- InAlAsBi (R3m): B3LYP calculated band gap 0.4 eV
- AuNi2Sn (Fm-3m): LDA calculated band gap 0.0 eV
- cubic AlLaO3: r²SCAN+D4 calculated smallest direct gap 4.150 eV; vs lab value: AlLaO3 (R-3c): band gap = 5.6 eV (single crystal, optical measurement)
- Ti2MnCo (P4/mmm): GGA-PBE density of states within about 0.2 eV of the Fermi level 0.453 states/eV per atom, mean Fermi velocity 2.606 10⁵ m/s